compound & space group & functional & cell volume per atom [A^3/atom] & experiment \\
\hline
Ta₅N₆ & P6₃/mcm & rev-vdW-DF2 & 11.1 & volume 10.92 Å³/atom (diffraction) \\